Computed values

| crystal | symmetry | case | method | result | experiment |
|---|---|---|---|---|---|
| ThZnAsN | P4/nmm | - | HSE06 hybrid DFT | electron complexity factor (HSE06) 1.3; effective mass m* of electrons along the axis of smallest mass from the HSE06 hybrid functional 0.19 m_e; effective mass m* of electrons along the axis of largest mass from the HSE06 hybrid functional 0.82 m_e; minimum same-k energy spacing from the lowest conduction band to the next near the conduction band minimum in HSE06 0.36 eV; assured Nv*K* for electrons (HSE06) 1.3; assured conduction-band density of states effective mass at the HSE06 level 0.29 m_e | - |
| triclinic Li5Cu6(P2O7)4 | P-1 | - | Boltzmann equation in r2SCAN+U | coherence fraction κC/κL at 300 K (r2SCAN+U, BTE) 41.17 %; r2SCAN+U BTE mode-averaged phonon linewidth normalized by frequency at 300 K 4.89 % | - |
| orthorhombic Pb2Pa2O7 | Cmmm | - | HSE06 hybrid DFT | magnetization M 0.00 Bohr magnetons per atom | - |
| orthorhombic Nb2Ni3Se8 | Pbam | temperature: 300, bands: hse06, carriers: electrons, doping: 19 | AMSET without the carriers' screening of phonons (r2SCAN's bands fitted to HSE06's, with spin-orbit coupling) | S (AMSET, ne = 10¹⁹ cm⁻³, T = 300 K) -247 μV/K; AMSET-calculated power factor (PF) at 300 K, maximised over electron concentration 31.2 μW/(cm K²); AMSET power factor at 300 K and optimal electron doping along the most favourable axis 98.2 μW/(cm K²); AMSET peak σS² along the most favourable axis divided by σS² along the least favourable axis at equal n-type doping and 300 K 20.7; peak n-type ZT at 300 K with an assumed lattice thermal conductivity 0.44 | - |
| orthorhombic zinc orthogermanate (Zn2GeO4) | Pnma | - | r2SCAN meta-GGA | largest eigenvalue of κ_lat (r2SCAN, phonon BTE, T = 300 K) 11.77 W/m·K | - |
| tetragonal Ca4OF6 | P42/nmc | - | r2SCAN meta-GGA | G-modulus 40 GPa; Young's modulus 105 GPa | - |
| ScZr2Bi | P42/mmc | - | r2SCAN meta-GGA | mass per unit volume 7.82 g/cc; ΔE vs. competing phases 163 meV per atom; cohesive energy 4.71 eV per atom; N(EF) 0.98 per eV per atom | - |
| monoclinic BaLaF5 | C2/c | - | r2SCAN meta-GGA | calculated VBM–CBM gap 7.49 eV | - |
| CdIn4As4Se | R3m | - | HSE06 with spin-orbit coupling where it matters, at 300 K | hole density-of-states effective mass (HSE06) 0.41 m_e | - |
| MnTiO3 | Pnma | - | r2SCAN+U | K0 205 GPa | bulk modulus = 227 GPa (perovskite (MnTiO3-III), single crystal, high-pressure phase, extrapolated to zero pressure, diamond-anvil single-crystal XRD) |
| orthorhombic Mg5NiPt6(001) surface | Immm | - | r2SCAN meta-GGA | surface energy γ 1.59 J/m^2 | - |
| orthorhombic Ga2TiO5 | Pnma | - | DD-r2SCANH with spin-orbit coupling | calculated VBM–CBM gap 4.73 eV | - |
| monoclinic Fe3Co7 | C2/m | - | r2SCAN+rVV10 | G-modulus 114 GPa; Young's modulus 288 GPa | - |
| InTe | I4/mcm | - | DFT (PBEsol) | cell volume per atom 30.4 Å³/atom | InTe (Fm-3m): volume = 29.22 Å³/atom (diffraction) |
| triclinic Gd3AlO6(1-10) surface | P-1 | - | r2SCAN meta-GGA | surface energy γ 0.91 J/m^2 | - |
| Nb2AuAl3 | P63/mmc | - | rev-vdW-DF2 | mass per unit volume 8.01 g/cc; ΔE vs. competing phases -48 meV per atom; N(EF) 0.38 per eV per atom | - |
| monoclinic Sr3Mo2O9 | C2/c | - | HSE06, of the electrons alone, at long wavelengths | birefringence Δn 0.109; real part of the refractive index 2.014 | - |
| orthorhombic Ba2NiGa | Amm2 | - | r2SCAN+rVV10 | mass per unit volume 5.39 g/cc; ΔE vs. competing phases 99 meV per atom; cohesive energy 3.28 eV per atom; N(EF) 1.04 per eV per atom | - |
| orthorhombic V3Mo2Ru | Cmmm | - | r2SCAN meta-GGA | mass per unit volume 8.84 g/cc; ΔE vs. competing phases 3 meV per atom; cohesive energy 5.52 eV per atom; N(EF) 0.55 per eV per atom | - |
| triclinic Zr11VO24 | P1 | - | r2SCAN meta-GGA | cell volume per atom 11.7 Å³/atom | - |
| Cd2CP2O6Cl2·5H2O | P-1 | (001) surface | r2SCAN+rVV10 | ionization potential (IP) 6.34 eV | - |
| rhombohedral LaPd3H6 | R3 | - | vdW-DF-cx | ΔEf -0.32 eV per atom | - |
| orthorhombic La4As3S | Cmmm | - | r2SCAN meta-GGA | G-modulus 44 GPa; Young's modulus 110 GPa | - |
| rhombohedral strontium orthovanadate (Sr3V2O8) | R-3 | spin-paired calculation | r2SCAN+rVV10 | ΔEf -3.18 eV per atom | - |
| Er2TeSe | R-3m | - | r2SCAN+rVV10 | plasma frequency anisotropy ωp,mid/ωp,max along the principal axes 1; solar absorptance of a flat surface 46 %; daylight transmittance at a film thickness of 10 nm 47 %; plasmonic quality factor −ε1/ε2 at 633 nm 0.36; R at 633 nm 55 %; polarised reflectance contrast ΔR at 633 nm 13 points | - |
| cubic In3AlSb4 | P-43m | - | r2SCAN meta-GGA | a-axis lattice thermal conductivity at 300 K (r2SCAN, phonon BTE) 12.79 W/m·K; lattice thermal conductivity along the b axis at 300 K (BTE, r2SCAN) 12.79 W/m·K; κL,c(300 K) from DFT (r2SCAN) + phonon BTE 12.79 W/m·K; Λ50 at 300 K (phonon BTE, r2SCAN) 271.9 nm; lattice contribution to the thermal conductivity at 300 K (directional average, single isotope per element, r2SCAN + BTE) 12.86 W/m·K; four-phonon contribution to the total scattering rate of heat-carrying phonons at 300 K (BTE, r2SCAN) 18.5 % | - |
| CdBeS2 | Pna21 | (320) surface | r2SCAN meta-GGA | surface energy γ 0.48 J/m^2 | - |
| monoclinic La3RhO6 | P21/c | - | HSE06 hybrid DFT | cell volume per atom 14.6 Å³/atom | - |
| monoclinic RbCu3Se2 | C2 | - | HSE06 hybrid DFT | ΔEf -0.59 eV per atom | - |
| tetragonal NbW7 | P4/mmm | - | the Boltzmann equation for a metal (on r2SCAN's electron-phonon coupling, with PBEsol's spin-orbit correction) | electron mean free path λ at 300 K (r2SCAN, with any SOC correction) 24.3 nm; ρph(300 K) from r2SCAN with any SOC correction 6.44 micro-ohm cm; electrical resistivity of a square nanowire 8 nm wide at 300 K (r2SCAN, with any SOC correction) 24.0 micro-ohm cm; Drude scattering time τ at 300 K 22.8 fs; ρ_max/ρ_min over directions (r2SCAN, SOC-corrected where applicable) 1.00; r2SCAN electron-phonon resistivity at 300 K in the lowest-resistivity direction, including any SOC correction 6.44 micro-ohm cm | - |
| Sr3GeO | Pnma | - | HSE06 hybrid DFT | calculated VBM–CBM gap 0.75 eV | - |
| cubic tricalcium dinitride (Ca3N2) | Ia-3 | - | r2SCAN+rVV10 | ΔEf -1.00 eV per atom | formation enthalpy = -105 kcal/mol (298 K) |